As measured, AlNbO4 (C2/m) has a thermal conductivity of 2 W/(m K) (polycrystal, 90.6% dense, 298 K, laser flash with DSC heat capacity).
Task: estimate the r2SCAN result for AlNbO4 in I41md (temperature: 300).
Answer: r2SCAN BTE lattice thermal conductivity along c at room temperature 5.28 W/(m K)

Q: What does r²SCAN+rVV10 give for Zn4In2O7 in P6_3/mmc, #194?
A: The bulk modulus B is 155 GPa.

Q: What does r2SCAN give for GdFeNi2 in Cm, #8?
A: The volume per atom is 14.9 Å3/atom.

Task: estimate the r²SCAN+rVV10 result for the (111) facet of InGeTe2 in P2_1/c, #14 (remark: perhaps lowered by a distortion).
Answer: surface energy per unit area 0.26 J/m2

Q: What does HSE06 give for Mg2IrAs in F-43m?
A: The calculated bandgap is 0.00 eV.

Task: estimate the Boltzmann equation in the hybrid HSE06 result for ScIr(BO3)2 in R-3, #148 (temperature: 300).
Answer: average lattice thermal conductivity at room temperature (HSE06) 25.2 W/(m K), lattice thermal conductivity along the least conductive direction at room temperature (BTE, HSE06) 18.63 W/(m K), κph anisotropy ratio (max/min, 300 K, HSE06-BTE) 1.53, HSE06-BTE average phonon linewidth normalized by frequency at room temperature 0.80 % and κC/(κP + κC) at room temperature (phonon BTE, HSE06) 1.01 %

Q: What does AMSET (r²SCAN's bands fitted to HSE06's, with spin-orbit coupling) give for GeSiBr in P-3m1 (temperature: 300, bands: hse06, carriers: electrons, doping: 19)?
A: The AMSET thermopower at n = 10¹⁹ cm⁻³ and T = 300 K is -125 μV K⁻¹, the maximum n-type power factor at room temperature (AMSET) is 12.5 μW/(cm K²), the AMSET power factor at room temperature and optimal electron doping along the most favourable axis is 18.6 μW/(cm K²), the AMSET peak σS² along the most favourable axis divided by σS² along the least favourable axis at equal n-type doping and 300 K is 49.1 and the peak n-type ZT at room temperature with an assumed lattice thermal conductivity is 0.33.

Q: What does AMSET (on HSE06's bands) give for PbSe3 in P2_1/m, #11?
A: The μe in the photodiode is 152.4 cm² V⁻¹ s⁻¹ and the μh (photodiode) is 206.6 cm² V⁻¹ s⁻¹.